First-principles data

ordered Sn₀.₅Si₀.₅O₂ [P4̄2₁m, tetragonal] was studied in GGA-PBE, where its lattice parameter along the a axis equals 4.525 Å, its c-axis lattice parameter equals 5.975 Å, its calculated density equals 5.722 g/cc, its nearest-neighbor distance averaged over all atoms equals 1.847 Å and its minimum atomic pair distance r_min equals 1.807 Å. Within GGA-PBE, Y₂GaSn₂As [Amm2, orthorhombic] is found to have a lattice parameter along the a axis of 6.168 Å, a b lattice parameter of 4.415 Å, a c-axis lattice parameter of 10.67 Å, a calculated density of 6.402 g/cc, a nearest-neighbor distance averaged over all atoms of 2.978 Å and a minimum atomic pair distance r_min of 2.935 Å. Within r²SCAN, Sc4YN5 [C2/m] is found to have a lattice parameter along the a axis of 10.75 Å, a b lattice parameter of 3.240 Å, a c-axis lattice parameter of 7.952 Å and a conventional unit cell angle β of 119.5 degrees. Within GGA-PBEsol, half-Heusler TiPtGe [F4̄3m, cubic] is found to have a lattice parameter along the a axis of 5.920 Å, a calculated density of 10.10 g/cc, a nearest-neighbor distance averaged over all atoms of 2.563 Å and an avg. distance from Ge to its 4 NNs of 2.563 Å. Experiment gives it a = 5.935 Å (powder, diffraction). Pb on the Ag site (next to 6 Br) in ordered AgBr₀.₇₅Cl₀.₂₅ [Pm3̄m, cubic] (substitution level 1/16) was studied in GGA-PBE, where its lattice parameter along the a axis equals 5.898 Å, its average bond length at the dopant site (6 nearest neighbors) equals 3.051 Å and its relative change in volume per atom equals 5.754 %. P substituting for S (next to 1 Cu and 3 Zn) in CuZnS2 [P3m1] (under +2% of biaxial strain in the (0001) plane, 25% P) was studied in GGA-PBEsol, where its lattice parameter along the a axis equals 3.741 Å, its c-axis lattice parameter equals 6.105 Å, its average bond length at the dopant site (4 nearest neighbors) equals 2.329 Å and its relative change in volume per atom equals 0.302 %. WTi3O8 [C222] was studied in GGA-PBEsol, where its lattice parameter along the a axis equals 5.441 Å, its b lattice parameter equals 9.463 Å, its c-axis lattice parameter equals 5.443 Å, its calculated density equals 5.397 g/cc, its nearest-neighbor distance averaged over all atoms equals 1.939 Å and its avg. distance from Ti to its 6 NNs equals 1.978 Å. ordered Al₀.₂₅Ga₀.₇₅P [P4̄3m, cubic] was studied in GGA-PBE, where its lattice parameter along the a axis equals 5.505 Å. Within r²SCAN, Ta substituting for Ti (site 2 of 3) in Ti3NbC2 [Imm2] (16.7% Ta) is found to have a lattice parameter along the a axis of 6.135 Å, a b lattice parameter of 6.175 Å, a c-axis lattice parameter of 8.559 Å, an average bond length at the dopant site (3 nearest neighbors) of 2.144 Å and a relative change in volume per atom of 0.073 %. Within GGA-PBEsol, LiMnAs [P4/nmm, tetragonal] is found to have a lattice parameter along the a axis of 3.679 Å and a c-axis lattice parameter of 6.355 Å. Si-III was studied in GGA-PBE, where its lattice parameter along the a axis equals 6.657 Å, its calculated density equals 2.529 g/cc, its nearest-neighbor distance averaged over all atoms equals 2.339 Å and its avg. distance from Si to its 4 NNs equals 2.381 Å. In experiments on it, a = 6.636 Å (bc8) and the density is 2.559 g/cm³ (Si-III (gamma), cubic, metastable, after pressure release). Within GGA-PBEsol, PtNiZn₂ [Pmmm, orthorhombic] is found to have a lattice parameter along the a axis of 2.777 Å, a b lattice parameter of 3.353 Å, a c-axis lattice parameter of 5.489 Å, a calculated density of 12.49 g/cc, a nearest-neighbor distance averaged over all atoms of 2.550 Å and a minimum atomic pair distance r_min of 2.526 Å. Within GGA-PBE, a free-standing 2D crystal of VReS₄ is found to have a lattice parameter along the a axis of 3.126 Å, a b lattice parameter of 5.432 Å, a nearest-neighbor distance averaged over all atoms of 2.355 Å, an out-of-plane distance between the outermost atoms of 3.059 Å and an avg. distance from S to its 3 NNs of 2.366 Å. Within GGA-PBE, As on the O site (next to 2 Rh and 1 Ru) in RuRhO₄ [P2₁/c, monoclinic] (12.5% As substitution) is found to have a lattice parameter along the a axis of 5.583 Å, a b lattice parameter of 5.192 Å, a c-axis lattice parameter of 5.553 Å, an average bond length at the dopant site (3 nearest neighbors) of 2.169 Å and a relative change in volume per atom of 14.91 %. As on the Te site (next to 6 Ge) in Sc₂Ge₂Te₅ [P3̄m1, trigonal] (substitution level 1/20) was studied in rev-vdW-DF2, where its lattice parameter along the a axis equals 4.138 Å, its average bond length at the dopant site (6 nearest neighbors) equals 2.761 Å and its relative change in volume per atom equals -1.855 %. A slab cut parallel to the (110) plane of CoFe (around 10 Å in thickness) was studied in GGA-PBEsol, where its lattice parameter along the a axis equals 2.802 Å, its b lattice parameter equals 3.963 Å, its nearest-neighbor distance averaged over all atoms equals 2.388 Å and its out-of-plane distance between the outermost atoms equals 7.973 Å. Within GGA-PBEsol, Br on the Se site (next to 2 Sn and 1 Ti) in TiSn₃S₆Se₂ [Cm, monoclinic] (substitution level 1/4) is found to have a lattice parameter along the a axis of 12.46 Å, a b lattice parameter of 7.518 Å, a c-axis lattice parameter of 7.219 Å, an average bond length at the dopant site (3 nearest neighbors) of 2.840 Å and a relative change in volume per atom of 0.776 %. A free-standing 2D crystal of TaS₂ was studied in GGA-PBEsol, where its lattice parameter along the a axis equals 3.329 Å, its nearest-neighbor distance averaged over all atoms equals 2.460 Å, its out-of-plane distance between the outermost atoms equals 3.071 Å and its avg. distance from S to its 3 NNs equals 2.460 Å. Within LDA, Hg on the Al site (site 2 of 4) in ScInAl₂As₄ [P3m1, trigonal] (25% Hg substitution) is found to have a lattice parameter along the a axis of 4.109 Å, a c-axis lattice parameter of 27.72 Å, an average bond length at the dopant site (4 nearest neighbors) of 2.594 Å and a relative change in volume per atom of 2.003 %. Within r²SCAN, B on the C site in cubic TiC (substitution level 1/16) is found to have a lattice parameter along the a axis of 4.344 Å, an average bond length at the dopant site (6 nearest neighbors) of 2.210 Å and a relative change in volume per atom of 0.752 %. wurtzite AlN [P63mc] was studied in GGA-PBE, where its lattice parameter along the a axis equals 3.128 Å, its c-axis lattice parameter equals 5.015 Å, its calculated density equals 3.203 g/cc, its nearest-neighbor distance averaged over all atoms equals 1.901 Å and its minimum atomic pair distance r_min equals 1.901 Å. Experiment gives AlN (P63mc) a = 3.11, c = 4.982 Å (fully relaxed) and a density of 3.3 g/cm³ (wurtzite, 298 K). Within r²SCAN, ordered Ga₀.₆Al₀.₄As [Cm, monoclinic] is found to have a lattice parameter along the a axis of 6.948 Å, a b lattice parameter of 4.013 Å and a c-axis lattice parameter of 16.52 Å. Within GGA-PBEsol, Pb₄SnSe₄Te [R3m, rhombohedral] is found to have a lattice parameter along the a axis of 4.336 Å, a c-axis lattice parameter of 53.09 Å, a calculated density of 8.015 g/cc, a nearest-neighbor distance averaged over all atoms of 3.036 Å and a minimum atomic pair distance r_min of 2.971 Å. Within r²SCAN, ordered PdSi₀.₂₅Ge₀.₇₅ [I4mm, tetragonal] is found to have a lattice parameter along the a axis of 4.915 Å, a c-axis lattice parameter of 10.17 Å, a calculated density of 9.075 g/cc, a nearest-neighbor distance averaged over all atoms of 2.520 Å and an avg. distance from Pd to its 6 NNs of 2.586 Å.